At the DFT-HSE06 level, a (110)-oriented surface of cubic LiZrRhSn (space group F-43m, cubic) (d_slab = 9.0 Å) shows a calculated Eg^dir of 0.285 eV.

According to HSE12, cubic RhPSe (space group P2₁3, cubic) has a calculated Eg^dir of 2.401 eV.

According to DFT-PBEsol, Zr-site Mo (7-fold site) in hexagonal Zr₅InPb₃ (space group P6₃/mcm, hexagonal) (1 of 20 replaced) has a substitution energy E_sub of 1.94 eV.

According to DFT-r2SCAN, a (001)-oriented film of PtCu₄ (~7 Å thick, outermost Cu replaced by Co) has a calculated E_gap of 0.00 eV.

At the DFT (LDA) level, a (100)-oriented surface of tetragonal NaAg₂AsO₄ (space group I-42m, tetragonal) (d_slab = 7.4 Å) shows a conduction band minimum below the vacuum level of 5.57 eV.

At the DFT-r2SCAN level, tetragonal iron trigallide (FeGa₃) (space group P4₂/mnm, tetragonal) (remark: doubtful: it includes the strain energy of another functional's geometry) shows an E_f of -0.11 eV per atom. In experiments on FeGa3 (P42/mnm), the formation enthalpy is -99.2 kJ/mol, or -0.257 eV/atom (powder, 298 K, direct synthesis calorimetry).

According to vdW-DF-cx, a (10-11)-oriented film of BaFe₂H₆ (thickness ≈ 9 Å, indices referred to the ordered cell, F substituted for the outermost H) has a N(E) within ~0.2 eV of EF of 0.331 states/eV per atom, a near-EF spin polarization of -57.83 % and a largest local magnetic moment (spin contribution) of 2.874 Bohr magnetons.

According to DFT-r2SCAN, a (100)-oriented surface of tetragonal LaNiAs₂ (space group P4/nmm, tetragonal) (d_slab = 4.0 Å) has a surface energy per unit area of 0.81 J/m2.

At the EV93 level, a neutral vacancy on the Hg sublattice (site 3 of 4) in trigonal ordered Cd₀.₁₂₅Hg₀.₅Zn₀.₃₇₅S (space group P3m1, trigonal) (supercell of 48 atoms) (remark: doubtful: the moment doesn't fit the electron count, so bands are partly filled on this k-mesh) shows a calculated width of the largest electronic gap close to EF of 0.611 eV and a calculated HOMO-LUMO gap of 0.000 eV.

According to DFT-r2SCAN, a neutral vacancy on the Cu sublattice in tetragonal Y₅AgCu₂ (space group I4/mcm, tetragonal) (supercell of 32 atoms) has a N(E) within ~0.4 eV of EF of 1.133 states/eV per atom.

At the DFT-HSE06 level, a (110)-oriented surface of tetragonal VWGe₄ (space group P4/mmm, tetragonal) (d_slab = 6.9 Å) (remark: doubtful: it includes the strain energy of another functional's geometry) shows a surface energy per unit area of 1.64 J/m2.

At the DFT-r2SCAN level, the (11-20) surface of Nb4AlSiC2 (space group P-6m2) (7.8 Å film) shows a WF of 3.79 eV.

According to DFT-HSE06, O-site F (site 3 of 4) in monoclinic CaZrTi₂O₇ (space group C2, monoclinic) (1 of 21 replaced) has a calculated width of the largest electronic gap close to EF of 3.456 eV, a calculated HOMO-LUMO gap of 2.107 eV, a net spin magnetisation per cell of 1 Bohr magnetons and a largest local magnetic moment (spin contribution) of 0.694 Bohr magnetons.

According to DFT-HSE06, a (100)-oriented surface of tetragonal palladium silicide (Pd₂Si) (space group P4/nmm, tetragonal) (d_slab = 9.3 Å) has a WF of 4.69 eV. Experimentally, Pd2Si (P-62m) has a work function of 5.1 eV (approximate mid-value of reported values).

At the r2SCAN+D3(BJ)-ATM level, a neutral O interstitial in MgLa2Pd2 (space group P4/mbm) (30-atom cell, from the pure elements) shows an energy of formation of -5.27 eV.

According to DFT-HSE06, a neutral In antisite on the Ga site (site 1 of 6) in triclinic InGa₆Sb₇ (space group P1, triclinic) (28 atoms per supercell, pure elements as reference) (remark: doubtful: it includes the strain energy of another functional's geometry) has an energy of formation of 0.15 eV.

According to PBEsol+DMFT, monoclinic CaCoTeO₅ (space group C2/c, monoclinic) has a largest long-lived d-shell local moment in the paramagnetic state of 2.847 Bohr magnetons and a largest unscreened (instantaneous) d-shell local moment of 2.877 Bohr magnetons.

According to GAM, triclinic ordered Sn₃AsSe₁.₅S₀.₅ (space group P-1, triclinic) has a N(E) within ~0.4 eV of EF of 0.407 states/eV per atom.

At the DFT-PBEsol level, Sn-site In (6-fold site) in rhombohedral CaSn₂ (space group R-3m, rhombohedral) (x_In = 6.25%) shows a N(E) within ~0.4 eV of EF of 0.153 states/eV per atom.

According to r2SCAN+SOC, hexagonal La₅Pb₃Se (space group P6₃/mcm, hexagonal) has a N(E) within ~0.4 eV of EF of 0.682 states/eV per atom.

According to DFT-PBEsol, a neutral U vacancy in Ba2UZnO6 (space group Fm-3m) (40-atom cell) has a mean outward displacement of first-shell atoms from the defect site of 0.231 angstrom and a largest displacement of a host atom of 0.298 angstrom.

At the DFT-PBEsol level, orthorhombic Co₅NiAl₂ (space group Amm2, orthorhombic) shows a unit-cell parameter a of 4.038 angstrom, a b-axis length of 4.946 angstrom, a length of lattice vector c of 8.760 angstrom, a mass density of 7.731 g cm⁻³, a mean nearest-neighbor separation of 2.437 angstrom and an average distance between Ni and its 12 nearest neighbours of 2.494 angstrom.

According to r2SCAN+rVV10, orthorhombic BaPbVO₄ (space group Cmcm, orthorhombic) has a N(E) within ~0.4 eV of EF of 0.298 states/eV per atom, a near-EF spin polarization of 97.19 % and a largest local magnetic moment (spin contribution) of 0.891 Bohr magnetons.

According to DFT-PBEsol, orthorhombic VCu₃Ru₅ (space group Imm2, orthorhombic) (remark: doubtful: the cell and its end members may not have kept one structure) has an alloy formation enthalpy from the I4/mmm parent compounds VRu₈ and VCu₈ of 16.43 meV/atom.